Hf₂ZrSe₃Te₃ (space group Cm, no. 8), 2D form, 1 layer by PBEsol → work function 4.91 eV
ordered Sc₀.₅Ga₀.₅N(112̄0) surface (space group P3m1, no. 156), 5.0 Å film by LDA → electron affinity 3.24 eV
Li₄MgHg₂Ge (space group R3m, no. 160), neutral vacant lithium site (VLi) (next to 3 Ge, 4 Hg, 4 Li and 3 Mg), 32-atom cell, from the pure elements by PBE (remark: doubtful: it includes the strain energy of another functional's geometry) → formation energy 0.87 eV
ordered Hf₀.₅Zr₀.₅N (space group Pm, no. 6), neutral vacant hafnium site (VHf) (site 1 of 3), 24-atom cell by r2SCAN → mean outward shift of the defect site's first shell of neighbours 0.119 Å, largest shift of a host atom 0.128 Å
AlNbN2Br2 (space group Pm), sheet, 1 layer by LDA (remark: doubtful) → ionization energy 5.80 eV
ordered Hf₀.₅Zr₀.₅O₂(100) surface (space group Pmmn, no. 59), 5.4 Å film by HSE06@PBE → calculated smallest direct gap 4.327 eV
Mg₂SnZn₃S₃Se₃ (space group P31m, no. 157) by PBE+D3(BJ) → electron effective mass 0.49 electron masses
NbSbI (space group P6̄m2, no. 187) by LDA+SOC → density of states within about 0.4 eV of the Fermi level 0.674 states/eV per atom
ordered W₀.₇₅Mo₀.₂₅Te₂ (space group P6̄m2, no. 187), neutral tungsten antisite on the tellurium site (WTe) (site 3 of 4), 36-atom cell, from the pure elements by PET-OMat-S (machine-learned potential) (remark: doubtful: it includes the strain energy of another functional's geometry) → formation energy 4.24 eV
YScIn2N4 (space group C2/m), (010) surface, 8.3 Å film by MACE-MPA-0+D3(BJ) (machine-learned potential) → surface energy 2.12 J/m²
ZnO, nitrogen dopant on an oxygen site (NO), 6.25% N by PBEsol → calculated widest gap near the Fermi level 0.574 eV, calculated gap between filled and empty levels 0.000 eV; vs experimental value: undoped ZnO (P63mc): band gap = 3.37 eV (powder, 10 K, photoluminescence)
BaTa₂O₆(100) surface (space group Pbam, no. 55), 12.2 Å film by PBE → surface energy 0.77 J/m²
FeNbO₄ (space group Cmmm, no. 65) by PBEsol (remark: not the ground state) → lattice constant a 6.523 Å, lattice constant b 6.703 Å, lattice constant c 3.023 Å, density 5.345 g/cm³, mean distance to the nearest neighbour 1.981 Å, shortest distance between two atoms 1.971 Å
BaCr2As2 (space group I4/mmm), (101) surface, 3.8 Å film by PBEsol (remark: not the ground state) → density of states within about 0.2 eV of the Fermi level 0.375 states/eV per atom, largest spin moment on one atom 3.241 μB
ordered ZnSe₀.₅Te₀.₅ (space group P3m1, no. 156) by PET-OMAD-S (machine-learned potential) → elastic constant C44 20.46 GPa
ZnLa2P2Te (space group P-6m2) by PET-OMat-S+D3(BJ) (machine-learned potential) → formation energy -0.96 eV per atom